PBE+D3(BJ) predicts that BaAg2SnSe4 (I222) (remark: doubtful) has a theoretical widest gap near the Fermi level of 0.422 eV. As measured, BaAg2SnSe4 (I222) has a band gap of 1.42 eV (298 K, diffuse reflectance).
r2SCAN+D3(BJ) predicts that a neutral H interstitial in orthorhombic MgSiAs₂O₈ (Amm2, no. 38) (simulation box of 24 atoms) has a theoretical widest gap near the Fermi level of 0.863 eV and a theoretical gap between filled and empty levels of 0.755 eV.